Computed values

WC predicts that cubic SmNaTl2Cl6 [Fm-3m, No. 225] has a magnetic moment of 0.50 Bohr magnetons per atom.
DFT-r2SCAN gives gamma-MnS [P63mc] (remark: not the ground state) a magnetic moment of 2.50 Bohr magnetons per atom.
DFT-HSE06 predicts that tetragonal Pb3SnZn2Rh8Fe2 [I4/mmm, No. 139] (uniaxial [001] strain of -0.8%) (remark: doubtful: the run may have ended in a false, metastable or unconverged electronic or spin state) has a magnetic moment of 0.54 Bohr magnetons per atom.
r²SCAN+SOC gives tetragonal GaCo4Ni3 [P4/mmm, No. 123] a magnetic moment of 1.09 Bohr magnetons per atom.
DFT-r2SCAN predicts that monoclinic TaFeLaBaO6 [Cm, No. 8] (same cell size and shape as BaLaFeBiO6) has a magnetic moment of 0.40 Bohr magnetons per atom.
DFT-r2SCAN predicts that orthorhombic Mn2CoFe [Pmmm, No. 47] (same cell size and shape as FeCoPt2) has a magnetic moment of 3.03 Bohr magnetons per atom.
In experiments on PuSb (Fm-3m), the net moment is 0.335 μB/atom (by magnetisation measurements). DFT-PBEsol predicts that PuSb [P4/mmm] has a magnetic moment of 2.91 Bohr magnetons per atom.
BEEF-vdW gives tetragonal Ni8Nb [I4/mmm, No. 139] a magnetic moment of 0.10 Bohr magnetons per atom.
DFT-r2SCAN gives rhombohedral RhKF6 [R-3, No. 148] a magnetic moment of 0.25 Bohr magnetons per atom.
Experiment gives unstrained IrU (P21/c) a saturation moment per atom of 0.25 μB (2 K, magnetisation along the easy axis). DFT-PBEsol predicts that monoclinic IrU [P2_1/c, No. 14] (uniaxial [010] strain of +4.5%) has a magnetic moment of 0.68 Bohr magnetons per atom.
MN15-L predicts that cubic BaNiO3 (barium nickel trioxide) [Pm-3m, No. 221] has a magnetic moment of 0.29 Bohr magnetons per atom.
DFT-PBEsol predicts that tetragonal Pd6MnTa [P4/mmm, No. 123] has a magnetic moment of 0.56 Bohr magnetons per atom.
MN15-L gives tetragonal rutile vanadium(IV) oxide (uniaxially strained by -2.25% along [110], zero transverse strain) a magnetic moment of 0.33 Bohr magnetons per atom.
DFT-PBEsol predicts that MnNi2 [C2/m] has a magnetic moment of 1.36 Bohr magnetons per atom.
DFT-PBEsol gives Mg4CoSTe4 [I-4] a magnetic moment of 0.30 Bohr magnetons per atom.
DFT-PBEsol gives tetragonal AlCuCoRu [P4mm, No. 99] (+2.25% shear deformation between [001] and [110]) a magnetic moment of 0.40 Bohr magnetons per atom.
DFT-HSE06 predicts that cubic NiIr7 [Fm-3m, No. 225] has a magnetic moment of 0.35 Bohr magnetons per atom.
DFT-r2SCAN predicts that hexagonal SnMn3 [P6_3/mmc, No. 194] (at 4 gigapascals) has a magnetic moment of 2.70 Bohr magnetons per atom.
DFT-r2SCAN gives tetragonal V3As2 [P4/m, No. 83] (remark: doubtful) a magnetic moment of 0.17 Bohr magnetons per atom.
PBEsol+D3(BJ) gives triclinic C8H24Cl2CuN4O8 [P-1, No. 2] a magnetic moment of 0.02 Bohr magnetons per atom.
WC gives TiFe2In [P4/mmm] (spins up-down-up-down) a magnetic moment of 0.00 Bohr magnetons per atom.
LDA+U gives tetragonal GdKTe4 [P4/nbm, No. 125] a magnetic moment of 1.17 Bohr magnetons per atom.
In experiments on unstrained SnFeMn2 (alloy, P63/mmc), the saturation moment per atom is 1.045 μB (5 K, neutron powder diffraction). rMS-RPBEl predicts that tetragonal SnFeMn2 [P4/mmm, No. 123] (same cell size and shape as Mn2FeGe) has a magnetic moment of 1.48 Bohr magnetons per atom.
r²SCANh gives monoclinic CoAuNa2O4 [Pm, No. 6] (under biaxial strain of +2% in the (100) plane) a magnetic moment of 0.00 Bohr magnetons per atom.